When Ir (at p = 2.5 GPa) is calculated with optB88-vdW, the atomic volume is 14.4 Å³/atom. Measurements on Ir (Fm-3m) at ambient pressure find a volume of 14.15 Å³/atom (diffraction).